Calculated properties

According to MACE-MPA-0 (machine-learned potential), Au8In3Bi in P-6m2 has a volume of 21 Å³/atom. At the PET-OMat-S (machine-learned potential) level, AuBe in R-3m shows a volume of 14 Å³/atom. Experimentally, AuBe (P213) has a volume of 12.71 Å³/atom (diffraction). At the DFT (PBEsol) level, Hf2VTiO8 in P-4m2 shows a volume of 10 Å³/atom. According to r2SCAN meta-GGA, B1 AlN has a volume of 8 Å³/atom. When AlN (P63mc) is measured, the volume is 10.43 Å³/atom (diffraction).